formula, symmetry, case, theory, remark, highest zone-center phonon [cm⁻¹], experiment
CdMgAg4La2, P4/mmm, -, DFT (PBE), without LO-TO splitting, 169, -
hafnium silicon selenide, P4/nmm, -, r2SCAN meta-GGA, without LO-TO splitting, 342, -
FeScTe3, Pm-3m, -, PET-OMat-S (machine-learned potential), without LO-TO splitting, 205, -
In2PAs, C2, -, DFT (PBE), without LO-TO splitting, 300, -
delafossite ScAgO2, R-3m, -, DFT (PBEsol), without LO-TO splitting, 635, -
Fe2BiScO6, R3, -, MACE-MPA-0 (machine-learned potential), without LO-TO splitting, 569, -
SnCdSi2O6, C2/c, -, SevenNet-0 (machine-learned potential), without LO-TO splitting, 968, -
tin(IV) sulfide, -, ultrathin sheet, DFT-LDA, without LO-TO splitting, 361, -
NbVC2, P-6m2, -, PET-OMat-S (machine-learned potential), without LO-TO splitting, 618, -
zinc tin phosphide, P-4m2, -, PET-OMat-S (machine-learned potential), without LO-TO splitting, 321, -
indium monosulfide, C2/m, -1% equibiaxial strain in (001), PBE+D3(BJ), without LO-TO splitting, 294, "unstrained InS (Pnnm): highest zone-centre phonon = 317.6 cm⁻¹ (single crystal, 300 K, Raman scattering)"
Ta2PbBa3O9, P-3m1, -, MACE-MPA-0 (machine-learned potential), without LO-TO splitting, 764, -